First-principles data

crystal; symmetry; case; expt.; functional; remark; result
La4Ti3O12; R-3, rhombohedral; cadmium atom occupying a lanthanum lattice site (Cd_La) (6-fold site), 1 of 8 replaced; La4Ti3O12 (R-3): optical gap 3.9 eV (at an unstated temperature, from a diffuse-reflectance Tauc plot, on a powder); GGA-PBEsol; doubtful: the moment doesn't fit the electron count, so bands are partly filled on this k-mesh; "calculated maximum bandgap in the neighbourhood of the Fermi energy 3.039 eV; calculated energy of the lowest unoccupied state relative to the highest occupied state 0.000 eV"
Ba2CuGa7; P4mm; -; -; WC; doubtful; density of states within about 0.4 eV of the Fermi energy 0.349 states/eV per atom
Co2NiAl3; P3m1, trigonal; -; -; GGA-PBEsol; -; bulk elastic modulus 146 GPa
TaAu5; P-62m, hexagonal; (10-10) facet, 12.8 Å thick film; -; HSE; doubtful: it includes the strain energy of another functional's geometry; surface energy per unit area 1.40 J m-2